PBEsol+DMFT predicts that ZrTiSi [I4/mmm, tetragonal] (-1.2% isotropic strain within the (001) plane) has a calculated bandgap of 0.00 eV.

B3LYP+SOC gives SbSeS [Cm, monoclinic] (remark: doubtful: it includes the strain energy of another functional's geometry) an enthalpy of mixing ΔH_mix from the C2/m end members SbSe₂ and SbS₂ of 6.830 meV/atom.

Measurements on AlAs (F-43m) find a volume of 22.67 Å³/atom (diffraction). WC gives aluminum arsenide (AlAs) a volume per atom of 22.9 Å^3/atom.

PBEsol predicts that TaWSi2C4 [P3m1] (remark: without LO-TO splitting) has a highest-frequency Γ mode without LO–TO splitting of 813 cm⁻¹.

mBEEF gives MoPt₂Ni₂ [C2/m, monoclinic] a volume per atom of 13.0 Å^3/atom.

rev-vdW-DF2 predicts that La₃FeNiAu₂ [Cm, monoclinic] (remark: not the ground state; doubtful: it includes the strain energy of another functional's geometry) has a formation energy of -0.50 eV atom⁻¹.

EAM (force field) gives Co5Al [Cmmm] a polycrystalline shear modulus in the Voigt-Reuss-Hill approximation of 45.73 GPa, a Young's modulus (Voigt–Reuss–Hill average) of 124.0 GPa, a ν_VRH of 0.356, a longitudinal sound velocity v_l (polycrystalline) of 5.240 km/s, a transverse elastic wave velocity in the polycrystal of 2.478 km/s and a θ_D^el of 363.1 K.

HSE06 predicts that CsCdYF₆ [P312, trigonal] (fixed RbCdYF₆ cell) has a calculated smallest valence-to-conduction band gap at the same k-point of 7.253 eV.